Calculated properties

Within LDA, Cu2MoZr3 (space group P4/mmm) (remark: doubtful: it includes the strain energy of another functional's geometry) is found to have a ΔHf of -0.1 eV per atom.
Cd5MgTe7Zn (space group Cm) (under an applied pressure of 1 GPa) was studied in HSE12, where its theoretical bandgap equals 2.2 eV.
GeO5Y2 (space group Cmc2_1) was studied in r2SCAN, where its ΔHf equals -3.1 eV per atom.
Within r2SCAN, KIrS2 (space group R3m) (-1.5% uniaxial strain along [0001]) is found to have an E_strain of 1.284 meV/atom and a σ (uniaxial, tension positive) of -1.366 GPa.
Within r2SCAN+D3(BJ), Al5AsGaN5 (space group R3) is found to have a theoretical minimum vertical band gap of 2.305 eV.
Within PBEsol, γ-Ge3N4 (+1.5% axial strain in the [111] direction) (remark: without LO-TO splitting) is found to have a highest optical phonon frequency at Γ of 812 cm^-1. As measured, unstrained Ge3N4 (Fd-3m) has a highest zone-centre phonon of 856 cm⁻¹ (powder, Raman spectroscopy).
Within HSE06, Au2F6Ra (space group Immm) is found to have a ΔHf of -1.8 eV per atom.
Within r2SCAN+D3(BJ)-ATM, MgS4Sr (space group I222) is found to have a wavenumber of the lowest-lying optical phonon at the Brillouin zone centre (negative if imaginary) of 97.44 cm^-1, an average ε∞ of 5.373 and an orientationally averaged refractive index in the long-wavelength limit of 2.318.
Within HISS, NiSi2 (space group Fm-3m) (+1.5% biaxial strain in the (110) plane) is found to have a density of states within about 0.2 eV of the Fermi energy of 0.226 states/eV per atom, a Fermi-surface average of vF of 7.667 10⁵ m/s, an E_strain of 3.978 meV/atom and a mean in-plane stress (negative in compression) of 4.115 GPa.
Within HSE06, MoPtRuW (space group Pmmm) (remark: doubtful: it includes the strain energy of another functional's geometry) is found to have a ΔHf of -0.2 eV per atom.
Ag2Ga2La (space group I4/mmm) was studied in HSE06, where its density of states within about 0.2 eV of the Fermi energy equals 0.412 states/eV per atom.
Within r2SCAN, IrMnNiV (space group Pmmm) (+2% axial strain in the [100] direction) (remark: doubtful) is found to have a theoretical bandgap of 0.0 eV.